DFT results

Crystal & Symmetry & System & experiment & Method & Remark & Result \\
\hline
ordered Ge0.5Si0.5CrSe3 & - & ultrathin sheet & - & DFT (LDA) & doubtful & EA 4.93 eV \\
Ta4CN & P-3m1, trigonal & Mo-for-Ta substitution (next to 3 C), substitution level 1/16 & - & DFT-PBEsol & - & ΔE_sub 0.83 eV \\
intermetallic Nb12Al2GaSn & Fm-3, cubic & - & - & LAK & doubtful: it includes the strain energy of another functional's geometry & energy relative to the composition-weighted average of Nb6AlGa and Nb6AlSn in their Pm-3 forms 0.747 meV/atom \\
HgGeBr6 & - & sheet & - & DFT (LDA) & - & calculated E_gap 1.34 eV \\
TaNbAs4 & Cm & (010) surface, 6.7 Å film & - & MACE-MPA-0 (machine-learned potential) & - & E_surf 1.55 J/m^2 \\
In3P2Sb & I-4m2 & (100) surface, 6.6 Å film & - & DFT-PBEsol & - & EA 4.54 eV \\
ZnGeO3 ilmenite & - & - & - & DFT-r2SCAN & - & E_f -1.76 eV atom⁻¹ \\
alpha-ZrSi & Pnma & (010) surface, 5.7 Å film & - & PET-OMAD-S (machine-learned potential) & - & E_surf 1.97 J/m^2 \\
lanthanum oxide (La2O3) & C2/m, monoclinic & Ba-for-La substitution, 25% Ba doping, -4.5% biaxial strain in the (11-20) plane & - & WC & doubtful & total spin magnetic moment of the cell 0.000 μ_B; max. atomic spin moment ms 0.000 μ_B \\
WSeTe & P-3m1, trigonal & - & - & PET-OMat-S+D3(BJ) (machine-learned potential) & - & volume 22.2 Å³/atom \\
InSbTe3 & R3m, rhombohedral & ultrathin sheet, layer count 1 & - & PBE+D3(BJ) & doubtful & ionization energy 4.80 eV \\
fcc Ru(111) slab & - & 15.4 Å thick & bulk Ru (P63/mmc): band gap = 0 eV (a metal, no gap) & DFT-PBEsol & - & calculated E_gap 0.00 eV \\